At the PET-OMAD-S (machine-learned potential) level, LaZn4In [Cmmm, #65] shows a volume per atom of 18.9 Å³/atom.
According to DFT-PBEsol, CaMgZn2Al [I-4m2, #119] has a volume per atom of 20.2 Å³/atom.
At the r²SCAN+D4 level, MgZnO2 [R3m, #160] (at 4 gigapascals) shows a volume per atom of 11.4 Å³/atom.
At the DFT-PBEsol level, Be2Hg2Se3Te [R3m, #160] shows a volume per atom of 23.7 Å³/atom.
At the DFT (LDA) level, MgScCu4 [F-43m, #216] (ε_[111] = +2%, uniaxial) shows a volume per atom of 13.9 Å³/atom.
According to PET-OMat-S (machine-learned potential), La2CdO2 [Fmmm, #69] has a volume per atom of 23.1 Å³/atom.
At the DFT-PBEsol level, Rb2NbF4 [Fmmm, #69] (remark: doubtful: it relaxed to a cell whose proportions differ from the given one's by over 8%) shows a volume per atom of 18.0 Å³/atom.
At the SevenNet-0 (machine-learned potential) level, NbRu3 [Pmm2, #25] shows a volume per atom of 14.9 Å³/atom.
At the AM05 level, AgPtNiZn [I-4m2, #119] shows a volume per atom of 13.8 Å³/atom.
At the r²SCAN+SOC level, CdHgS2 [R3m, #160] shows a volume per atom of 25.6 Å³/atom.
According to optB88-vdW, NaLuPo2 [R-3m, #166] (ε_[11-20] = +2.4%, uniaxial) has a volume per atom of 33.3 Å³/atom.
According to DFT-PBEsol, LiHfRhPb [F-43m, #216] has a volume per atom of 16.9 Å³/atom.
At the r²SCAN+D3(BJ) level, PbS2 [P63mc] shows a volume per atom of 24.2 Å³/atom.
According to DFT (r2SCAN), SrRu2As2 [I4/mmm, #139] has a volume per atom of 19.9 Å³/atom.
At the DFT (r2SCAN) level, calcium tungstate (CaWO4) [P2/c, #13] shows a volume per atom of 12.7 Å³/atom. In experiments on CaWO4 (I41/a), the volume is 13.03 Å³/atom (diffraction).
According to r²SCAN+rVV10+SOC, Ca2IrZn6 [P-3m1, #164] has a volume per atom of 17.4 Å³/atom.
At the DFT (LDA) level, NbW5 [P-3m1, #164] shows a volume per atom of 15.7 Å³/atom.
At the DFT (r2SCAN) level, VCoSi [F-43m, #216] ((001) in-plane biaxial strain of +1.6%) shows a volume per atom of 13.2 Å³/atom. Experimentally, unstrained VCoSi (Pnma) has a volume of 12.23 Å³/atom (293 K, diffraction).
At the DFT-PBEsol level, Mg2ZnO3 [Cc, #9] ((001) in-plane biaxial strain of -2.4%) shows a volume per atom of 11.5 Å³/atom.
At the DFT-PBEsol level, Ca2La4Pb2ON [I4/mmm] shows a volume per atom of 24.7 Å³/atom.
At the DFT-PBEsol level, vacancy-ordered double perovskite Cs2HfBr6 [Fm-3m] shows a volume per atom of 34.8 Å³/atom.
At the CHGNet 0.3.0 (machine-learned potential) level, AlBN2 [R3m, #160] (ε_[0001] = -0.8%, uniaxial) shows a volume per atom of 8.1 Å³/atom.
At the hybrid DFT (HSE06) level, Hf3ZrCN3 [Pm-3m] (+1.6% biaxial strain in the (110) plane) shows a volume per atom of 12.1 Å³/atom.
At the r²SCAN+SOC level, Zr4Cu [I4/mmm] shows a volume per atom of 20.8 Å³/atom.
According to DFT-PBEsol, Ti4RuPd [P4/mmm, #123] has a volume per atom of 15.1 Å³/atom.
According to r²SCAN+D3(BJ), Hf2SSe2Te [P3m1, #156] (ε_[11-20] = +1.5%, uniaxial) has a volume per atom of 26.0 Å³/atom.
According to TM, bismuth oxytelluride (Bi2O2Te) [I4/mmm, #139] ((001) in-plane biaxial strain of -1.6%) has a volume per atom of 19.6 Å³/atom.
At the hybrid DFT (HSE06) level, Ti3TaIn2C2 [P3m1, #156] shows a volume per atom of 14.9 Å³/atom.
At the DFT (r2SCAN) level, InGaAl2N4 [C2/m, #12] (at 4 gigapascals) shows a volume per atom of 9.5 Å³/atom.
According to rVV10, In4SeS3 [Pm, #6] has a volume per atom of 28.3 Å³/atom.
According to HISS, In3N2P [I-4m2, #119] has a volume per atom of 18.0 Å³/atom.
According to PET-MAD-S 1.6+D3(BJ) (machine-learned potential), KMg4As3 [P4/mmm, #123] has a volume per atom of 24.7 Å³/atom.